Calculated properties

[HSE06+D3(BJ)] C2H3AuClN [P2_1/m]: lowest q = 0 optical phonon frequency ν_opt (minus sign if imaginary) = 24.29 cm-1
[MACE-MPA-0 (machine-learned potential)] Sr-Au-Ga-Al compound SrAu2GaAl [I-4m2]: C44 = 29.26 GPa, ν_VRH = 0.347, speed of sound (longitudinal, polycrystalline) = 3.190 km/s, transverse elastic wave velocity in the polycrystal = 1.546 km/s, Debye temperature from elastic constants = 184.1 K
[DFT-r2SCAN] KNbS3 [Amm2], -2.4% uniaxial strain along [001] (remark: doubtful: it relaxed to a cell whose proportions differ from the given one's by over 8%): theoretical energy gap = 0.68 eV
[DFT (LDA)] Ti5WCo4 [P4/mmm] (remark: doubtful: it includes the strain energy of another functional's geometry): ΔHf = -0.34 eV/atom
[SevenNet-0 (machine-learned potential)] Zr2Nb2Ge3 [C2/m], +0.75% biaxial strain in the (001) plane: mean atomic volume = 18.6 Å³ per atom
[DFT-PBEsol] barium copper arsenide BaCu4As2 [R-3m], +1.6% biaxial strain in the (0001) plane: mean atomic volume = 17.8 Å³ per atom [lab value: unstrained BaCu4As2 (R-3m): volume 18.09 Å³/atom (diffraction)]
[GFN1-xTB (tight binding)] Ti8C2N3 [C2/m], -0.75% biaxial strain in the (001) plane: mean atomic volume = 11.4 Å³ per atom
[HSE06+D3] cadmium nitride CdN3 [P2_1/c]: theoretical minimum direct energy gap = 2.405 eV